sarrabusite (Pb5Cu(SeO3)4Cl4): theory against experiment

Volume: calculated: r2SCAN 18.12 Å³/atom; r2SCAN+U 18.11 Å³/atom | expt.: 18.39 Å³/atom (diffraction)
Density: calculated: r2SCAN+U 6.17 g/cm³; r2SCAN 6.17 g/cm³ | expt.: 6.011 g/cm³ (sarrabusite, monoclinic, calculated from X-ray cell)